First-principles data

Zn3MgO4 (P-43m) by PBEsol+D3(BJ) → average volume per atom 11.6 Å^3/atom
MoReP2As2 (P1) by MACE-MPA-0 (machine-learned potential) → average volume per atom 15.5 Å^3/atom
CsKCl2 (P4/mmm) by PBE → average volume per atom 39.0 Å^3/atom
SnGeO4 (P2) by PBE → average volume per atom 16.2 Å^3/atom
BiCdS2Br (C2/m) by MACE-MPA-0 (machine-learned potential) → average volume per atom 26.3 Å^3/atom; vs measured: volume 24.94 Å³/atom (293 K, diffraction)
WHfO5 (Pmc21) by r2SCAN → average volume per atom 16.3 Å^3/atom
wurtzite MgO (P63mc) by SevenNet-l3i5 (machine-learned potential) → average volume per atom 12.2 Å^3/atom; vs measured: MgO (Fm-3m): volume 9.34 Å³/atom (diffraction)
Zn3Sb2P4 (P-43m) by optB88-vdW → average volume per atom 24.9 Å^3/atom
LiFeAs (lithium iron arsenide) (P4/nmm) by SevenNet-l3i5 (machine-learned potential) (remark: doubtful: it relaxed to a cell whose proportions differ from the given one's by over 8%) → average volume per atom 15.1 Å^3/atom; vs measured: volume 14.94 Å³/atom (100 K, diffraction)
Ru4NbTaSc2Si4 (Pm) by r2SCAN → average volume per atom 15.2 Å^3/atom
SnSiO4 (C2) by PBE+D3(BJ) → average volume per atom 17.4 Å^3/atom
Ta2NbRu3 (P4/mmm) by PBEsol → average volume per atom 15.6 Å^3/atom
PdPtGe (Pm) by PET-OMat-S (machine-learned potential) → average volume per atom 15.7 Å^3/atom
TaNbRu2 (P4/mmm) by PET-MAD-S 1.6 (machine-learned potential) → average volume per atom 15.9 Å^3/atom
Ba2RuSnO6 (Fm-3m) by SevenNet-0 (machine-learned potential) → average volume per atom 14.2 Å^3/atom
GeSb2Te4 (GST-124) (R-3m) by PBEsol → average volume per atom 28.8 Å^3/atom
Al12As9SbP2 (Pm) by GFN1-xTB (tight binding) → average volume per atom 21.8 Å^3/atom
Hg2Cd3Se5 (I-4m2) by PBEsol → average volume per atom 28.5 Å^3/atom
HfSnS4 (Imma) by PET-OMAD-S (machine-learned potential) → average volume per atom 22.7 Å^3/atom
Al2GaCo2 (P3m1) by SevenNet-0 (machine-learned potential) → average volume per atom 13.5 Å^3/atom
Cd2ZnCaO4 (P-42m) by vdW-DF2 → average volume per atom 16.8 Å^3/atom
NaKH2 (P4/mmm) by PBE → average volume per atom 18.8 Å^3/atom
Mg4Cd3O7 (C2/m) by r2SCAN → average volume per atom 11.1 Å^3/atom
Pd8GeSi7 (Pm) by PBEsol → average volume per atom 14.7 Å^3/atom